compound	symmetry	case	method	result	experiment
CaPd₂SeO₆	P2₁/c	-	DFT (r2SCAN)	density ρ 5.22 g/cm3; decomposition energy (negative if stable) 65 meV/atom; E_coh 4.24 eV/atom; density of states at the Fermi level 0.12 per eV per atom	-
Sn₃Sb₄	P4̄3m	-	r²SCAN+rVV10	rigidity modulus 18 GPa; Young's modulus (Y) 47 GPa	-
CuFeInO₄	Cm	-	r²SCAN+U	rigidity modulus 52 GPa; Young's modulus (Y) 142 GPa	-
Sc3InSe4	P4/mmm	-	r²SCAN+rVV10	volume per atom 25 Å³ per atom	-
Al₂CO	I4̄2d	-	DFT (r2SCAN)	bulk modulus 167 GPa	-
CuWF₈	C2/c	-	r²SCAN+rVV10	calculated electronic band gap 2.0 eV	-
Mg₂PdF₆	P3̄1m	-	DFT (r2SCAN)	magnetization M 0.0 Bohr magnetons per atom	-
SrRh2Se4	Pca21	-	DFT (r2SCAN)	magnetization M 0.0 Bohr magnetons per atom	-
Bi2Po2Te	R3m	-	r²SCAN+rVV10	rigidity modulus 19 GPa; Young's modulus (Y) 48 GPa	-
CuHfTaTe5	C2/m	no spin	r²SCAN+rVV10	density ρ 7.74 g/cm3; E_coh 4.50 eV/atom; density of states at the Fermi level 0.16 per eV per atom	-
ZrTaN₃	Ibca	-	DFT (r2SCAN)	density ρ 8.48 g/cm3; decomposition energy (negative if stable) -16 meV/atom	-
TbFeO₃	R3c	-	DFT (r2SCAN)	heat of formation -2.8 eV/atom	TbFeO3 (Pnma): formation enthalpy = -1384 kJ/mol (compiled experimental thermochemistry)